Computed values

Formula	Symmetry	System	Theory	Remark	Result	measured
Cs$_{2}$HgBr	Cmcm	-	HSE06	doubtful	density of states within about 0.2 eV of the Fermi energy 0.438 states/eV per atom	-
SrCuAgGeS$_{3}$Se	P1	-	PBEsol	doubtful	static k value 16	-
Ba$_{2}$La$_{4}$SO$_{7}$	R3m	+1.5% biaxial strain in the (0001) plane	r²SCAN	-	average volume per atom 22 Å³ per atom	-
Ba$_{2}$Mg$_{3}$Ag	R$\bar{3}$m	-	HSE03+SOC	-	computed electronic band gap 0.0 eV	-
Cs4H3Br	Pmmm	-	r²SCAN	-	a-axis length 4.677 Å; unit-cell edge length b 6.867 Å; c-axis lattice parameter 9.518 Å; theoretical density 3.338 g/cm^3; avg. NN distance r$_{NN}$ 3.251 Å; mean separation ⟨d⟩ between cesium and its 6 closest neighbors 3.372 Å	-
Ru$_{2}$AlGe	P4/mmm	-	PBEsol	-	density of states within about 0.4 eV of the Fermi energy 0.489 states/eV per atom; VRH shear modulus G 111.3 GPa; E$_{VRH}$ 288.4 GPa; frequency of the highest optical mode at Γ in the computed cell 350.5 cm-1; Poisson's ratio ν$_{H}$ in the Hill approximation 0.295; longitudinal sound speed in the polycrystalline material 6.356 km s⁻¹	-
purple plague (AuAl$_{2}$)	-	-1% biaxial strain in the (111) plane	HSE06	without LO-TO splitting	highest-frequency Γ mode without LO–TO splitting 264 cm-1	-
ZrO2	P42/nmc	-1% uniaxial strain along [001]	rigid-ion Morse (force field)	doubtful	average volume per atom 11 Å³ per atom	unstrained ZrO2 (P42/nmc): volume = 11.16 Å³/atom (diffraction)
LaBiAl$_{2}$O$_{6}$	R3	+2% biaxial strain in the (0001) plane	MACE-MPA-0 (machine-learned potential)	-	average volume per atom 12 Å³ per atom	-
TaNbMo8	Cmmm	-	HSE06	-	computed electronic band gap 0.0 eV	-
AlB2-type ScB$_{2}$	-	+3% uniaxial strain along [0001]	OFR2	-	density of states within about 0.2 eV of the Fermi energy 0.319 states/eV per atom; average v$_{F}$ 5.975 10⁵ m/s; strain energy per atom 9.828 meV/atom; uniaxial stress (tension positive) 10.39 GPa	-
NaNb$_{3}$O$_{8}$	C2/c	-	HISS	doubtful	reciprocal of the direction-averaged inverse hole effective mass 1.909 m_0	-
Si$_{5}$C	P3m1	on the lattice of Ge5C	r²SCAN	without LO-TO splitting	highest-frequency Γ mode without LO–TO splitting 670 cm-1	-
MgHg2O3	P3m1	-	PET-OMAD-S (machine-learned potential)	-	average volume per atom 15 Å³ per atom	-
TlInO$_{2}$	R$\bar{3}$m	-	evGW0@PBEsol	-	computed electronic band gap 1.3 eV	-
SrMn$_{2}$Sb$_{2}$	P$\bar{3}$m1	-	HISS	not the ground state; doubtful: it relaxed to a cell whose proportions differ from the given one's by over 8%; without LO-TO splitting	highest-frequency Γ mode without LO–TO splitting 179 cm-1	-
Zr4ZnGa	I422	-	LDA	-	computed electronic band gap 0.0 eV	-
CaPtAs$_{2}$O$_{8}$	C2/m	-1% biaxial strain in the (001) plane	r2SCAN+SOC	-	strain energy per atom 1.032 meV/atom; mean biaxial stress (tension positive) -1.284 GPa	-
FeHfSb$_{2}$	P$\bar{3}$m1	-	HSE06	-	computed electronic band gap 0.0 eV	-
VO2	Fm-3m	-	r²SCAN	-	theoretical density 5.270 g/cm^3; avg. NN distance r$_{NN}$ 2.040 Å; a-axis length 4.711 Å; average distance from the V site to its 8 nearest neighbors 2.040 Å	VO2 (P21/c): density = 4.65 g/cm³
HgHBr	P1	on the lattice of HgHI	rVV10	-	computed smallest direct gap 1.150 eV	-
γ-Mg$_{2}$SiO$_{4}$	-	-1.5% uniaxial strain along [111]	rigid-ion Morse (force field)	-	strain energy per atom 1.843 meV/atom; uniaxial stress (tension positive) -4.060 GPa	-
InSi$_{5}$	P4/mmm	on the lattice of InAl5	PBEsol	-	density of states within about 0.2 eV of the Fermi energy 0.463 states/eV per atom; Drude plasma energy ħω_p averaged over directions 10.99 eV; bare in-plane plasma frequency ω$_{p}$,ab 12.30 eV; c-axis Drude plasma frequency 7.739 eV; orientation-averaged ρλ product 5.778 10⁻¹⁶ Ω m²; resistivity–mean free path product in the basal plane 4.727 10⁻¹⁶ Ω m²	-
In$_{3}$AlPAs$_{3}$	R3m	-1.5% uniaxial strain along [1-100]	PBEsol	-	strain energy per atom 1.520 meV/atom; uniaxial stress (tension positive) -1.237 GPa	-